Q: What does r²SCAN give for chalcopyrite MgSiAs2 in I-42d (external pressure of 1 GPa)?
A: The atomic volume is 23.0 Å^3/atom.

Q: What does GGA-PBEsol give for V3TiC2Ge2 in P3m1?
A: The atomic volume is 11.9 Å^3/atom.

Q: What does GGA-PBEsol give for Cs3AuBr2 in I4/mmm?
A: The atomic volume is 46.1 Å^3/atom.

Q: What does r²SCAN give for ZnHgSn2P3Sb in P1?
A: The atomic volume is 26.0 Å^3/atom.

Q: What does r2SCAN+D4 give for AuCdGaTe3 in P1?
A: The atomic volume is 31.4 Å^3/atom.

Task: estimate the rVV10 result for TiSnTe4 in P3m1 ((0001) in-plane biaxial strain of +1.5%).
Answer: atomic volume 31.5 Å^3/atom

Task: estimate the GFN1-xTB (tight binding) result for SnSi7 in P3m1 (-2.4% uniaxial strain along [1-100]).
Answer: atomic volume 22.8 Å^3/atom

Task: estimate the vdW-DF3-opt1 result for ZrSnS4 in Cm.
Answer: atomic volume 22.6 Å^3/atom

Task: estimate the HSE06 result for Y2AgC in R-3m.
Answer: atomic volume 21.3 Å^3/atom

Q: What does SevenNet-0 (machine-learned potential) give for LiAgGeO3 in P212121?
A: The atomic volume is 13.0 Å^3/atom.

Task: estimate the r²SCAN result for BaCdPH in P63mc.
Answer: atomic volume 23.3 Å^3/atom

Task: estimate the WC result for rock-salt PbS ((111) in-plane biaxial strain of +2%).
Answer: atomic volume 26.5 Å^3/atom
In the lab, unstrained PbS (Fm-3m) shows a volume of 25.86 Å³/atom (120 K, diffraction).

Q: What does PET-OMat-S (machine-learned potential) give for Cs2MgH4 in I4/mmm?
A: The atomic volume is 20.2 Å^3/atom.
In experiments on Cs2MgH4 (Pnma), the volume is 23.59 Å³/atom (diffraction).

Task: estimate the GGA-PBEsol result for NbPd in Pmma.
Answer: atomic volume 15.8 Å^3/atom

Q: What does WC give for Ti4RhAg in P4/mmm?
A: The atomic volume is 15.9 Å^3/atom.

Q: What does GGA-PBEsol give for CaPd2AsP3 in Imm2?
A: The atomic volume is 19.5 Å^3/atom.

Q: What does AM05 give for TiNbMoAl in P4mm?
A: The atomic volume is 16.1 Å^3/atom.

Q: What does GGA-PBEsol give for AuPdAgIn in Pmmm?
A: The atomic volume is 16.9 Å^3/atom.

Task: estimate the LDA result for Ba2RuN2 in I4/mmm.
Answer: atomic volume 21.4 Å^3/atom

Q: What does r²SCAN give for AsTaO4 in Cmc21?
A: The atomic volume is 13.0 Å^3/atom.

Q: What does PET-OMat-S (machine-learned potential) give for chalcopyrite MgSiP2 in I-42d (+3% uniaxial strain along [100])?
A: The atomic volume is 21.3 Å^3/atom.
Experimentally, unstrained MgSiP2 (I-42d) has a volume of 20.65 Å³/atom (diffraction).

Task: estimate the HSE06 result for CrB2 in P63/mmc.
Answer: atomic volume 7.6 Å^3/atom
As measured, CrB2 (P6/mmm) has a volume of 7.82 Å³/atom (diffraction).

Q: What does GGA-PBEsol give for InGa2AlAs4 in P3m1?
A: The atomic volume is 24.0 Å^3/atom.

Task: estimate the r²SCAN result for ZrSnO4 in I41/a.
Answer: atomic volume 11.5 Å^3/atom

Q: What does r²SCAN give for Ge2Si3C2 in R3m (external pressure of 4 GPa)?
A: The atomic volume is 14.5 Å^3/atom.

Q: What does SevenNet-l3i5 (machine-learned potential) give for Sn9C in R3m?
A: The atomic volume is 31.7 Å^3/atom.

Q: What does r²SCAN give for In2Ga2AsP3 in R3m (external pressure of 1 GPa)?
A: The atomic volume is 23.5 Å^3/atom.

Task: estimate the PET-OMat-S (machine-learned potential) result for Cu3AgBr4 in P-43m.
Answer: atomic volume 25.0 Å^3/atom

Q: What does r2SCAN+rVV10 give for HfPbS3Te in P3m1?
A: The atomic volume is 26.0 Å^3/atom.

Task: estimate the r²SCAN result for Ba2IrPtO6 in Fm-3m (remark: not the ground state; doubtful).
Answer: atomic volume 13.6 Å^3/atom

Task: estimate the SCAN+rVV10 result for NbVAu8 in Cmmm.
Answer: atomic volume 16.7 Å^3/atom

Task: estimate the HSE06+D3 result for H6O2ICl in R3m ((0001) in-plane biaxial strain of -1%).
Answer: atomic volume 14.4 Å^3/atom